DFT results

At the r2SCAN+DMFT at 600 K with a fixed double counting, paramagnetic level, Zr2Mn3Au (P6_3/mmc) (double counting: fixed, bands: r2scan, kelvin: 600) shows a charge gap of the paramagnetic DMFT solution of 0.0 eV, a DMFT local moment m_loc on long timescales of 2.19 μB and an instantaneous local moment (DFT+DMFT) of 2.89 μB.
At the PBEsol+DMFT at 600 K with a fixed double counting, paramagnetic level, Mo2AlGe3 (P1) shows a charge gap of the paramagnetic DMFT solution of 0.0 eV, a mass renormalisation factor within DMFT of 1.14, an electronic specific heat coefficient γ per formula unit from dynamical mean-field theory of 5.9 mJ/(mol K²), a largest equal-time local moment along one axis in DMFT of 1.75 μB and a largest screened local moment along one axis from paramagnetic DMFT of 0.15 μB.
At the PBEsol+DMFT at 600 K with a fixed double counting, paramagnetic level, vanadium(IV) telluride (VTe2) (P-3m1) shows a charge gap of the paramagnetic DMFT solution of 0.0 eV, a mass renormalisation factor within DMFT of 2.09, an electronic specific heat coefficient γ per formula unit from dynamical mean-field theory of 19.6 mJ/(mol K²), a largest equal-time local moment along one axis in DMFT of 2.16 μB and a largest screened local moment along one axis from paramagnetic DMFT of 1.11 μB.
At the r2SCAN+DMFT at 600 K with a fixed double counting, paramagnetic level, Co2RhZn2 (I4/mmm) (double counting: fixed, bands: r2scan, kelvin: 600) shows a charge gap of the paramagnetic DMFT solution of 0.0 eV, a largest screened local moment along one axis from paramagnetic DMFT of 0.72 μB and a largest equal-time local moment along one axis in DMFT of 1.51 μB.
At the r2SCAN+DMFT at 600 K with a fixed double counting, paramagnetic level, Ti2NiPd (Pmm2) shows a charge gap of the paramagnetic DMFT solution of 0.0 eV, a mass renormalisation factor within DMFT of 1.24, an electronic specific heat coefficient γ per formula unit from dynamical mean-field theory of 12.0 mJ/(mol K²), a largest equal-time local moment along one axis in DMFT of 1.63 μB and a largest screened local moment along one axis from paramagnetic DMFT of 0.21 μB.
According to r2SCAN+DMFT at 600 K with a fixed double counting, paramagnetic, Ti2Cr2AlC3 (P6_3/mmc) (double counting: fixed, bands: r2scan, kelvin: 600) has a charge gap of the paramagnetic DMFT solution of 0.0 eV, a largest screened local moment along one axis from paramagnetic DMFT of 0.64 μB and a largest equal-time local moment along one axis in DMFT of 2.02 μB.
At the PBEsol+DMFT at 600 K with a fixed double counting, paramagnetic level, TiPd2Cu (P4/mmm) (double counting: fixed, bands: pbesol, kelvin: 600) shows a charge gap of the paramagnetic DMFT solution of 0.0 eV, a mass renormalisation factor within DMFT of 1.31, an electronic specific heat coefficient γ per formula unit from dynamical mean-field theory of 17.8 mJ/(mol K²), a largest screened local moment along one axis from paramagnetic DMFT of 0.52 μB and a largest equal-time local moment along one axis in DMFT of 1.67 μB.
According to r2SCAN+DMFT at 600 K with a fixed double counting, paramagnetic, Hf3Co4Ru2Sn3 (I4/mmm) (double counting: fixed, bands: r2scan, kelvin: 600) has a charge gap of the paramagnetic DMFT solution of 0.0 eV, a largest screened local moment along one axis from paramagnetic DMFT of 0.49 μB and a largest equal-time local moment along one axis in DMFT of 1.42 μB.
According to PBEsol+DMFT at 600 K with a fixed double counting, paramagnetic, manganese(VI) oxide (MnO3) (R-3c) (double counting: fixed, bands: pbesol, kelvin: 600) has a charge gap of the paramagnetic DMFT solution of 0.0 eV, a mass renormalisation factor within DMFT of 2.22, an electronic specific heat coefficient γ per formula unit from dynamical mean-field theory of 30.5 mJ/(mol K²), a largest screened local moment along one axis from paramagnetic DMFT of 1.03 μB and a largest equal-time local moment along one axis in DMFT of 2.13 μB.
According to r2SCAN+DMFT at 600 K with a fixed double counting, paramagnetic, Ni3Pd5 (P4/mmm) (double counting: fixed, bands: r2scan, kelvin: 600) has a charge gap of the paramagnetic DMFT solution of 0.0 eV, a largest screened local moment along one axis from paramagnetic DMFT of 0.63 μB and a largest equal-time local moment along one axis in DMFT of 1.06 μB.
At the PBEsol+DMFT at 600 K with a fixed double counting, paramagnetic level, TiMnOsAl (F-43m) (double counting: fixed, bands: pbesol, kelvin: 600) shows a charge gap of the paramagnetic DMFT solution of 0.0 eV, a DMFT local moment m_loc on long timescales of 2.23 μB and an instantaneous local moment (DFT+DMFT) of 2.76 μB.
At the r2SCAN+DMFT at 600 K with a fixed double counting, paramagnetic level, CoPd3Se4 (P4_2/m) (double counting: fixed, bands: r2scan, kelvin: 600) shows a charge gap of the paramagnetic DMFT solution of 0.0 eV, a largest screened local moment along one axis from paramagnetic DMFT of 1.17 μB and a largest equal-time local moment along one axis in DMFT of 1.49 μB.
At the PBEsol+DMFT at 600 K with a fixed double counting, paramagnetic level, Nb4Mn6BeZn (P-3m1) (double counting: fixed, bands: pbesol, kelvin: 600) shows a charge gap of the paramagnetic DMFT solution of 0.0 eV, a mass renormalisation factor within DMFT of 2.22, an electronic specific heat coefficient γ per formula unit from dynamical mean-field theory of 93.2 mJ/(mol K²), a largest screened local moment along one axis from paramagnetic DMFT of 1.09 μB and a largest equal-time local moment along one axis in DMFT of 2.34 μB.
At the PBEsol+DMFT at 600 K with a fixed double counting, paramagnetic level, Mg4Fe4Co2AlGe6 (Cmm2) (double counting: fixed, bands: pbesol, kelvin: 600) shows a charge gap of the paramagnetic DMFT solution of 0.0 eV, a mass renormalisation factor within DMFT of 2.63, an electronic specific heat coefficient γ per formula unit from dynamical mean-field theory of 90.7 mJ/(mol K²), a largest screened local moment along one axis from paramagnetic DMFT of 1.23 μB and a largest equal-time local moment along one axis in DMFT of 2.07 μB.
According to r2SCAN+DMFT at 600 K with a fixed double counting, paramagnetic, Ti4Fe3Pd4Sn4 (P-43m) (double counting: fixed, bands: r2scan, kelvin: 600) has a charge gap of the paramagnetic DMFT solution of 0.0 eV and a largest equal-time local moment along one axis in DMFT of 2.19 μB.
At the r2SCAN+DMFT at 600 K, paramagnetic level, ZnFeO2 (Fdd2) (double counting: following, kelvin: 600) shows a charge gap of the paramagnetic DMFT solution of 1.5 eV, a largest screened local moment along one axis from paramagnetic DMFT of 3.83 μB and a largest equal-time local moment along one axis in DMFT of 3.85 μB.
According to PBEsol+DMFT at 600 K with a fixed double counting, paramagnetic, LaCoSi (P4/nmm) (double counting: fixed, bands: pbesol, kelvin: 600) has a charge gap of the paramagnetic DMFT solution of 0.0 eV, a mass renormalisation factor within DMFT of 1.58, an electronic specific heat coefficient γ per formula unit from dynamical mean-field theory of 11.4 mJ/(mol K²), a largest screened local moment along one axis from paramagnetic DMFT of 0.32 μB and a largest equal-time local moment along one axis in DMFT of 1.43 μB.
At the PBEsol+DMFT at 600 K with a fixed double counting, paramagnetic level, Y2Mn3Ni (R-3m) (double counting: fixed, bands: pbesol, kelvin: 600) shows a charge gap of the paramagnetic DMFT solution of 0.0 eV, a mass renormalisation factor within DMFT of 1.70, an electronic specific heat coefficient γ per formula unit from dynamical mean-field theory of 29.0 mJ/(mol K²), a largest screened local moment along one axis from paramagnetic DMFT of 0.80 μB and a largest equal-time local moment along one axis in DMFT of 2.17 μB.
Measurements on Sr2CrO4 (I4/mmm) find a band gap of 0.3 eV (film, in-plane optical conductivity). At the PBEsol+DMFT at 600 K, paramagnetic level, α-Sr2CrO4 (double counting: following, bands: pbesol, kelvin: 600) shows a charge gap of the paramagnetic DMFT solution of 0.0 eV, a mass renormalisation factor within DMFT of 3.48, an electronic specific heat coefficient γ per formula unit from dynamical mean-field theory of 44.2 mJ/(mol K²), a DMFT local moment m_loc on long timescales of 1.82 μB and an instantaneous local moment (DFT+DMFT) of 2.31 μB.
According to PBEsol+DMFT at 600 K with a fixed double counting, paramagnetic, Co14Ni (P4_2/mnm) has a charge gap of the paramagnetic DMFT solution of 0.0 eV, a mass renormalisation factor within DMFT of 2.42, an electronic specific heat coefficient γ per formula unit from dynamical mean-field theory of 314.3 mJ/(mol K²), a largest equal-time local moment along one axis in DMFT of 1.70 μB and a largest screened local moment along one axis from paramagnetic DMFT of 1.04 μB.
According to PBEsol+DMFT at 600 K with a fixed double counting, paramagnetic, MgHfVN3 (C2/m) (double counting: fixed, bands: pbesol, kelvin: 600) has a charge gap of the paramagnetic DMFT solution of 0.0 eV, a mass renormalisation factor within DMFT of 2.08, an electronic specific heat coefficient γ per formula unit from dynamical mean-field theory of 9.9 mJ/(mol K²), a largest screened local moment along one axis from paramagnetic DMFT of 0.88 μB and a largest equal-time local moment along one axis in DMFT of 1.91 μB.
According to PBEsol+DMFT at 600 K with a fixed double counting, paramagnetic, Ti2V10Ga3Sb (Pmmm) (double counting: fixed, bands: pbesol, kelvin: 600) has a charge gap of the paramagnetic DMFT solution of 0.0 eV, a mass renormalisation factor within DMFT of 1.47, an electronic specific heat coefficient γ per formula unit from dynamical mean-field theory of 109.4 mJ/(mol K²), a largest screened local moment along one axis from paramagnetic DMFT of 0.60 μB and a largest equal-time local moment along one axis in DMFT of 2.02 μB.
According to r2SCAN+DMFT at 600 K with a fixed double counting, paramagnetic, TaCo6Zn (Fm-3m) (double counting: fixed, bands: r2scan, kelvin: 600) has a charge gap of the paramagnetic DMFT solution of 0.0 eV.
At the r2SCAN+DMFT at 600 K with a fixed double counting, paramagnetic level, VPd5Te (P4/mmm) (double counting: fixed, bands: r2scan, kelvin: 600) shows a charge gap of the paramagnetic DMFT solution of 0.0 eV, a largest screened local moment along one axis from paramagnetic DMFT of 2.10 μB and a largest equal-time local moment along one axis in DMFT of 2.57 μB.
According to r2SCAN+DMFT at 600 K with a fixed double counting, paramagnetic, ThCr2Ge2 (I4/mmm) (double counting: fixed, bands: r2scan, kelvin: 600) has a charge gap of the paramagnetic DMFT solution of 0.0 eV, a largest screened local moment along one axis from paramagnetic DMFT of 2.08 μB and a largest equal-time local moment along one axis in DMFT of 2.80 μB.
According to r2SCAN+DMFT at 600 K with a fixed double counting, paramagnetic, Co2Ti4N3 (P4/mmm) (double counting: fixed, bands: r2scan, kelvin: 600) has a charge gap of the paramagnetic DMFT solution of 0.0 eV, a mass renormalisation factor within DMFT of 1.30, an electronic specific heat coefficient γ per formula unit from dynamical mean-field theory of 12.7 mJ/(mol K²), a largest screened local moment along one axis from paramagnetic DMFT of 0.20 μB and a largest equal-time local moment along one axis in DMFT of 1.57 μB.
At the r2SCAN+DMFT at 600 K with a fixed double counting, paramagnetic level, Nb2Fe (I4/mmm) (double counting: fixed, bands: r2scan, kelvin: 600) shows a charge gap of the paramagnetic DMFT solution of 0.0 eV, a largest screened local moment along one axis from paramagnetic DMFT of 0.60 μB and a largest equal-time local moment along one axis in DMFT of 1.81 μB.
At the PBEsol+DMFT at 600 K with a fixed double counting, paramagnetic level, Ti2MnGe (F-43m) (double counting: fixed, bands: pbesol, kelvin: 600) shows a charge gap of the paramagnetic DMFT solution of 0.0 eV, a mass renormalisation factor within DMFT of 1.54, an electronic specific heat coefficient γ per formula unit from dynamical mean-field theory of 22.5 mJ/(mol K²), a DMFT local moment m_loc on long timescales of 0.74 μB and an instantaneous local moment (DFT+DMFT) of 2.28 μB.
According to PBEsol+DMFT at 600 K with a fixed double counting, paramagnetic, HfTiN (Cmmm) has a charge gap of the paramagnetic DMFT solution of 0.0 eV, a mass renormalisation factor within DMFT of 1.10, an electronic specific heat coefficient γ per formula unit from dynamical mean-field theory of 3.7 mJ/(mol K²), a largest equal-time local moment along one axis in DMFT of 1.56 μB and a largest screened local moment along one axis from paramagnetic DMFT of 0.08 μB.
According to r2SCAN+DMFT at 600 K with a fixed double counting, paramagnetic, YNiSn3 (Pbcm) has a charge gap of the paramagnetic DMFT solution of 0.0 eV, a mass renormalisation factor within DMFT of 1.10, an electronic specific heat coefficient γ per formula unit from dynamical mean-field theory of 5.3 mJ/(mol K²), a largest equal-time local moment along one axis in DMFT of 0.97 μB and a largest screened local moment along one axis from paramagnetic DMFT of 0.00 μB.
At the PBEsol+DMFT at 600 K, paramagnetic level, Ti2VO6 (P2_1) (double counting: following, kelvin: 600) shows a charge gap of the paramagnetic DMFT solution of 0.4 eV, a largest screened local moment along one axis from paramagnetic DMFT of 0.96 μB and a largest equal-time local moment along one axis in DMFT of 1.54 μB.
According to PBEsol+DMFT at 600 K with a fixed double counting, paramagnetic, NiTi6N7 (C2/m) has a charge gap of the paramagnetic DMFT solution of 0.0 eV, a mass renormalisation factor within DMFT of 1.73, an electronic specific heat coefficient γ per formula unit from dynamical mean-field theory of 26.3 mJ/(mol K²), a largest equal-time local moment along one axis in DMFT of 1.43 μB and a largest screened local moment along one axis from paramagnetic DMFT of 1.08 μB.